Cr2Mo (#227), neutral molybdenum-on-chromium antisite (MoCr), 24-atom supercell, Mo-rich conditions; TM; energy of formation 0.85 eV
Y6Sb2As3Te (#2), neutral tellurium self-interstitial (Te_{i}), supercell size: 36 atoms, reference: pure elements; HSE06 (remark: doubtful: it includes the strain energy of another functional's geometry); energy of formation 2.93 eV
FeSi2 (#123), substitutional molybdenum impurity at the silicon site (MoSi), site fraction 1/16; PBEsol; ΔE_sub 1.92 eV
GaCuZnBeSe4 (#82); r2SCAN; B0 72 GPa
CoPt4Ni (P4/mmm), (110) surface, 5.7 Å film; EAM (force field); γ_surf 2.43 J/m²
OsCrKO6 (#149); PBEsol (remark: not the ground state; doubtful); B0 56 GPa
NbSiSe (#129), substitutional gallium impurity at the silicon site (GaSi), site fraction 1/8; rev-vdW-DF2; density of states within about 0.4 eV of the Fermi energy 0.426 states/eV per atom
GaAuTe2 (#72); TASK; computed direct gap Eg,dir 0.509 eV
CoTi3S6 (#148), neutral sulfur vacancy defect (VS), 30 atoms/cell; PBEsol; density of states within about 0.4 eV of the Fermi energy 0.549 states/eV per atom
MgZn2NiO4 (Cmmm); LDA; magnetization M 0.25 μB per atom
AlPtY2 (#123), (110) slab, 7.5 Å thick; SG4; E_vac − EF 3.53 eV
Ca4S3 (R-3m); PBEsol; density of states within about 0.2 eV of the Fermi energy 0.257 states/eV per atom
InNi3C (#166), substitutional chlorine impurity at the carbon site (ClC), site fraction 1/7; r2SCAN; density of states within about 0.4 eV of the Fermi energy 0.425 states/eV per atom
skippenite (Bi2Se2Te), substitutional bromine impurity at the tellurium site (BrTe), site fraction 1/7; rVV10; computed largest spacing between adjacent energy levels near the Fermi level 0.402 eV; computed HOMO-LUMO energy gap ΔEHL 0.000 eV; vs experimental value: undoped Bi2Se2Te (alloy, R-3m): band gap = 0.25 eV (ARPES at 10-80 K)
alpha-cristobalite GeO2 (#92), substitutional gallium impurity at the germanium site (GaGe), site fraction 1/8; PBEsol; cell spin magnetic moment 1 Bohr magnetons; maximum local spin moment 0.154 Bohr magnetons
Sr3Cu4Al2 (C2/m), (110) surface, 8.0 Å film; PET-OMat-S (machine-learned potential); γ_surf 0.80 J/m²